Computed values

According to r2SCAN+U, MnCs$_3$O$_4$ (Imm2, no. 44) has an atomic volume of 23.4 Å3/atom.

At the r2SCAN+rVV10 level, AuK$_3$O$_2$ (Ibam, no. 72) shows an atomic volume of 19.9 Å3/atom.

At the r2SCAN level, Tl$_3$Sb$_4$O$_{12}$ (R$\bar{3}$, no. 148) shows an atomic volume of 16.3 Å3/atom.

According to r2SCAN, Au$_2$Ni$_3$Hf (Cmc2$_1$, no. 36) has an atomic volume of 14.2 Å3/atom.

According to r2SCAN, Re$_2$W$_2$Cu$_3$O$_{12}$ (C2/m, no. 12) has an atomic volume of 10.9 Å3/atom.

According to r2SCAN+U, Mo$_2$P$_2$O$_7$ (C2/m, no. 12) has an atomic volume of 13.7 Å3/atom.

In experiments on SrMnO3 (P63/mmc), the volume is 11.64 Å³/atom (diffraction). According to r2SCAN, cubic strontium manganese trioxide has an atomic volume of 10.9 Å3/atom.

At the PBE level, Cs2SeS2 (Cmc21) shows an atomic volume of 37.3 Å3/atom.

According to r2SCAN, Os$_5$Hf$_3$Sc$_4$ (P4/mmm, no. 123) has an atomic volume of 18.4 Å3/atom.

In experiments on Mn23Th6 (Fm-3m), the volume is 16.93 Å³/atom (diffraction). At the r2SCAN level, Mn$_{23}$Th$_6$ (Fm$\bar{3}$m, no. 225) shows an atomic volume of 18.3 Å3/atom.

At the r2SCAN+U level, TaMnLi$_3$O$_5$ (P$\bar{1}$, no. 2) shows an atomic volume of 9.8 Å3/atom.

At the r2SCAN level, Pb$_4$Pd$_3$Na$_5$ (P$\bar{6}$2m, no. 189) shows an atomic volume of 24.7 Å3/atom.